Crystal, Space group, Case, lab value, Functional, Remark, Result
TaWSSe₃, "P3m1, #156", "point defect Ta(W)⁰, 24-atom supercell", -, DFT-LDA, -, N(E) within ~0.4 eV of EF 0.477 states/eV per atom
Ga₄Al₄PNSb₆, "I4̄2m, #121", -, -, DFT (PBEsol), -, N(E) within ~0.4 eV of EF 0.125 states/eV per atom; enthalpy of mixing ΔH_mix from the P4̄m2 end members Ga₂Al₂PSb₃ and Ga₂Al₂NSb₃ -23.41 meV atom⁻¹
TlBi₂, "P6/mmm, #191", "point defect Cd(Tl), 1 out of 12", -, DFT (PBE), doubtful, N(E) within ~0.4 eV of EF 0.416 states/eV per atom
CaPd₃O₄, "Pm3̄n, #223", "point defect F(O), 1 out of 16", -, DFT (PBEsol), -, N(E) within ~0.4 eV of EF 0.225 states/eV per atom
rutile HfO2, P42/mnm, -, HfO2 (phase not stated): smallest direct gap = 5.9 eV, HSE06@PBE, -, calculated minimum direct band gap 5.839 eV
FeAg3, Pm-3m, -, -, DFT (PBE), not the ground state, E_f 0.36 eV atom⁻¹
ordered Ge₀.₂Si₀.₈C, "I4̄, #82", "point defect In(Ge), 1 out of 4", -, rSCAN, doubtful: it includes the strain energy of another functional's geometry, substitutional energy 2.77 eV
HfZr2TiO8, C222, "neutral Hf-on-Zr antisite, 36-atom cell", -, r2SCAN meta-GGA, -, average outward breathing displacement of the defect's nearest neighbours -0.013 Å; maximum host-atom displacement 0.024 Å
CuAuSn, "I4/mmm, #139", -, -, DFT (PBE), -, average volume per atom 18.7 Å³/atom
MoCSi, "I4mm, #107", "point defect Ga(C), 1 out of 9", -, r2SCAN meta-GGA, -, unit-cell parameter a 2.984 Å; c lattice constant 8.688 Å; average distance from the impurity site to the 4 nearest atoms 2.578 Å; relative change in volume per atom 2.729 %
Ga₄TeSeS₂, "P3m1, #156", "point defect Te(S)⁰ (site 1 of 2), 32-atom supercell", -, PBE+D3, -, calculated maximum gap around the Fermi energy 0.514 eV; calculated ε(lowest unoccupied) − ε(highest occupied) 0.514 eV
PbSnP₂, "P3m1, #156", -, -, r²SCAN+D3(BJ), -, unit-cell parameter a 3.991 Å; c lattice constant 8.856 Å; ρ_calc 5.273 g/cm^3; nearest-neighbor distance averaged over all atoms 2.553 Å; average distance between Sn and its 4 nearest neighbours 2.538 Å
InGaNAs, "P3m1, #156", "(112̄0) facet, 3.6 Å thick film", -, r²SCAN+D3(BJ), doubtful: it includes the strain energy of another functional's geometry, surface energy γ 0.12 J m-2
L10 PdPt, P4/mmm, "neutral Pt vacancy, 32-atom cell", -, DFT (PBE), -, average outward breathing displacement of the defect's nearest neighbours -0.043 Å; maximum host-atom displacement 0.067 Å
Na₃TaS₄, "P4̄3m, #215", "point defect v(S)⁰, 32-atom supercell", -, HSE06 hybrid DFT, doubtful, calculated maximum gap around the Fermi energy 2.307 eV
Zr4O4TeS3, R3, -, -, DFT (PBE), -, E_f -2.35 eV atom⁻¹
alpha-quartz GeO₂, "P3₂21, #154", "(0001) facet, 11.3 Å thick film", "bulk GeO2 (hexagonal, quartz type, P3121): band gap = 6.6 eV", DFT (PBE), -, calculated band gap 3.16 eV
Hg₂ZnSSe₂, "Cm, #8", "(010) facet, 8.5 Å thick film", -, PBEsol+U, doubtful: it includes the strain energy of another functional's geometry, surface energy γ 0.26 J m-2
Ba₂SrPt₃Sb₃, "R32, #155", "point defect Sn(Sb), 1 out of 12", -, r2SCAN meta-GGA, -, N(E) within ~0.4 eV of EF 0.519 states/eV per atom
YCo₅, "P6/mmm, #191", -, -, MACE-MPA-0 (machine-learned potential), -, E_f -0.10 eV atom⁻¹
LiMgFe₄O₈, "F4̄3m, #216", -, -, r2SCAN meta-GGA, not the ground state; doubtful: it includes the strain energy of another functional's geometry, E_f -1.82 eV atom⁻¹
Ti₃Co₂Si₃, "Cmcm, #63", -, -, RPBE, doubtful: it includes the strain energy of another functional's geometry, E_f -0.73 eV atom⁻¹
ZrGeSi₄N₈, "Pm, #6", -, -, DFT (PBEsol), -, reciprocal of the direction-averaged inverse hole effective mass 1.295 m0
CsKZnS₂O₆, "R3m, #160", -, -, HSE06@PBE, -, calculated band gap 5.61 eV
Fe3Co10Ni, P3m1, "Cr substituting for Fe (site 2 of 3), 16.7% Cr", -, DFT (PBEsol), -, unit-cell parameter a 2.455 Å; c lattice constant 28.12 Å; average distance from the impurity site to the 12 nearest atoms 2.435 Å; relative change in volume per atom -0.204 %
GaN, "R3̄m, #166", "(112̄0) facet, 9.4 Å thick film", bulk GaN (P63mc): band gap = 3.39 eV (bulk), HSE06@PBE, -, calculated band gap 1.37 eV
CaSiGe, R3m, "(11-20) surface, 7.8 Å film", -, PET-OMat-S (machine-learned potential), -, surface energy γ 0.88 J m-2
VW₃Ge₂Si₆, "C2/m, #12", "(100) facet, 3.9 Å thick film", -, DFT (PBEsol), -, electron work function 4.64 eV
KMgAs, "Pmmn, #59", "point defect Bi(Mg), at a (100) biaxial strain of -3% (ordered structure's axes), site fraction 1/8", -, DFT (PBE), -, substitutional energy 2.92 eV
zincblende MgTe, -, -, "MgTe (β, wurtzite, P63mc): static permittivity = 6.1", DFT (PBE), -, low-frequency dielectric constant 8.0
MoP, "P6̄m2, #187", -, volume = 14.35 Å³/atom (diffraction), CHGNet 0.3.0 (machine-learned potential), -, average volume per atom 14.6 Å³/atom
SnSb, "P4/mmm, #123", -, SnSb (Fm-3m): volume = 28.79 Å³/atom (diffraction), PET-OMat-S (machine-learned potential), -, average volume per atom 29.5 Å³/atom